DFT results

With vdW-DF-cx, we obtain for hcp Au in P63/mmc (remark: without LO-TO splitting) an ω_max(Γ) of 161 cm-1. Calculations on CoPt2NiSi4 in Pm with MACE-MPA-0 (machine-learned potential) (remark: without LO-TO splitting) yield an ω_max(Γ) of 391 cm-1. With DFT-PBE, we obtain for B1 ScN (+2% (001) biaxial strain, out-of-plane dimension fixed) (remark: without LO-TO splitting) an ω_max(Γ) of 286 cm-1. Measurements on ScN (Fm-3m) find a highest zone-centre phonon of 340.7 cm⁻¹ (film, spectroscopic ellipsometry). With DFT-PBE, we obtain for ordered Ge0.125Si0.875 in P-4m2 (remark: without LO-TO splitting) an ω_max(Γ) of 493 cm-1. Calculations on ordered PbSe0.5Te0.5 in R3m with AM05 (remark: without LO-TO splitting) yield an ω_max(Γ) of 148 cm-1. With MACE-MPA-0 (machine-learned potential), we obtain for B2 SiRu (remark: without LO-TO splitting) an ω_max(Γ) of 244 cm-1. Calculations on fluorite-type SiO2 in Fm-3m with DFT-PBEsol (remark: without LO-TO splitting) yield an ω_max(Γ) of 608 cm-1. When SiO2 (rutile (stishovite), P42/mnm) is measured, the highest zone-centre phonon is 967 cm⁻¹ (Raman scattering). With PET-MAD-S 1.6+D3(BJ) (machine-learned potential), we obtain for tetradymite-type Sb2SeTe2 in R-3m (+3% uniaxial strain along [11-20], other dimensions held) (remark: without LO-TO splitting) an ω_max(Γ) of 181 cm-1. As measured, unstrained Sb2SeTe2 (rhombohedral tetradymite-type, R-3m) has a highest zone-centre phonon of 168 cm⁻¹ (300 K, polarised micro-Raman). With PBE+D3(BJ), we obtain for CdI2-type MgI2 in P-3m1 (remark: without LO-TO splitting) an ω_max(Γ) of 267 cm-1. With DFT-PBE, we obtain for YScInN3 in Imm2 (remark: without LO-TO splitting) an ω_max(Γ) of 516 cm-1. With SevenNet-l3i5 (machine-learned potential), we obtain for PbSnSSe in Pmm2 (+1.5% shear strain between [010] and [100]) (remark: without LO-TO splitting) an ω_max(Γ) of 163 cm-1. With MACE-MPA-0+D3(BJ) (machine-learned potential), we obtain for Mo2SSe2Te in P3m1 (+1.5% biaxial strain in the (0001) plane, other dimensions held) (remark: without LO-TO splitting) an ω_max(Γ) of 380 cm-1.